Calculated properties

In the lab, InTe (P63/mmc) shows a band gap of 1.8 eV (film, 2 layers, scanning tunnelling spectroscopy). InTe (space group P6₃/mmc, #194) was studied in HSE06@PBE, where its calculated min. direct gap equals 0.937 eV. The (11-20) surface of TaMoC2 (space group P-6m2) (8.8 Å film) was studied in LDA, where its calculated bandgap energy equals 0.00 eV. A (101̄0)-oriented surface of CoFe (space group R3̄m, #166) (d_slab = 5.7 Å) was studied in PBEsol, where its mean nearest-neighbour (NN) spacing equals 2.379 angstrom, its z_max − z_min of the slab's atomic positions equals 4.766 angstrom and its minimum atomic pair distance r_min equals 2.328 angstrom. The (010) surface of WMoO5 (space group Amm2) (5.6 Å film) was studied in PBEsol, where its mean nearest-neighbour (NN) spacing equals 1.856 angstrom, its z_max − z_min of the slab's atomic positions equals 4.309 angstrom and its minimum atomic pair distance r_min equals 1.825 angstrom. Within PET-OMAD-S (machine-learned potential), Zr₂CSn MAX phase (space group P6₃/mmc, #194) is found to have an E_f of -0.90 eV/atom. The (110) surface of HfSiO4 (space group I41/amd) (9.4 Å film) was studied in AM05 (remark: doubtful: it includes the strain energy of another functional's geometry), where its surface formation energy equals 1.23 J m⁻². A neutral vacancy on the silver sublattice (site 1 of 4) in Ag₆SnSb (space group Pmm2, #25) (periodic cell with 32 atoms) was studied in PBE, where its mean density of states in a window of roughly ±0.4 eV centred on EF equals 0.288 states/eV per atom. Within LDA, MoV₄Si₃ (space group I4/mcm, #140) is found to have an atomic volume of 12.8 Å3/atom. ZrBeSi (space group P6₃/mmc, #194) was studied in PET-OMat-S (machine-learned potential), where its atomic volume equals 14.6 Å3/atom. Within PBE, Hf₂Zr₂CN₃ (space group Cmmm, #65) is found to have a mean interatomic distance between zirconium and its 6 nearest neighbouring atoms of 2.298 angstrom. Within HSE06@PBE, a sheet of In₂SeS (space group P6₃mc, #186) (layer count 3) (remark: doubtful) is found to have an E_vac − E_VBM of 5.87 eV. Within PBEsol, Cs₃SnPb₂I₉ (space group P3̄m1, #164) is found to have an E_f of -1.15 eV/atom. Within MACE-MPA-0 (machine-learned potential), Bi substituting for Si (site 1 of 2) in HfZrSi2O8 (space group I-4m2) (1 in 6) is found to have a substitution energy of 8.60 eV. A (100)-oriented surface of In₂AlAs₃ (space group I4̄m2, #119) (d_slab = 6.3 Å) was studied in optB88-vdW, where its E_vac − E_CBM equals 4.60 eV. Within LDA, a (100)-oriented surface of Al₅P₄As (space group I4̄, #82) (d_slab = 13.2 Å) is found to have an E_vac − E_VBM of 5.03 eV. Within HSE06, NaAg3Li4S4 (space group P-43m) is found to have a calculated bandgap energy of 2.14 eV. Within PBEsol, a (100)-oriented surface of TaNbP₂ (space group Imm2, #44) (d_slab = 9.9 Å) is found to have a work function of 4.71 eV. Experimentally, HfO2 (phase not stated) has a band gap of 5.8 eV (approximate). ferroelectric orthorhombic HfO₂ was studied in HSEsol, where its calculated largest Eg near the Fermi energy equals 6.006 eV and its calculated gap between the highest occupied and lowest unoccupied levels equals 6.006 eV. Experiment gives InBr (Cmcm) a band gap of 2.13 eV (an indirect exciton gap, at 2 K, by wavelength-modulated absorption, on a single crystal). A chlorine atom occupying a bromine lattice site in InBr (space group Cmcm, #63) (on 1 of 12 sublattice sites) was studied in LDA, where its calculated largest Eg near the Fermi energy equals 0.992 eV and its calculated gap between the highest occupied and lowest unoccupied levels equals 0.992 eV. When GeO2 (rutile, P42/mnm) is measured, the band gap is 4.68 eV (10 K, optical absorption). GeO2 (space group P43212) was studied in PBE, where its calculated bandgap energy equals 3.46 eV. A phosphorus atom occupying a carbon lattice site (site 1 of 2) in Si₃CGe₂ (space group Cm, #8) (on 1 of 6 sublattice sites) was studied in r2SCAN, where its mean density of states in a window of roughly ±0.4 eV centred on EF equals 0.101 states/eV per atom. Within PBE+D3(BJ), a neutral vacancy on the bismuth sublattice (5-fold site) in Bi₂SO₅ (space group Aem2, #39) (periodic cell with 32 atoms) (remark: doubtful: the moment doesn't fit the electron count, so bands are partly filled on this k-mesh) is found to have a net spin magnetisation per cell of 1.116 μB and a maximum site-projected spin moment of 0.131 μB. A sheet of SnGeSb₄Te₈ (space group P2/m, #10) (layer number N = 1) was studied in LDA, where its calculated bandgap energy equals 0.56 eV. Within r2SCAN, O substituting for C (next to 2 Hf and 4 Ta) in HfTa3C4 (space group Pm-3m) (1 in 16) is found to have a mean density of states in a window of roughly ±0.4 eV centred on EF of 0.295 states/eV per atom.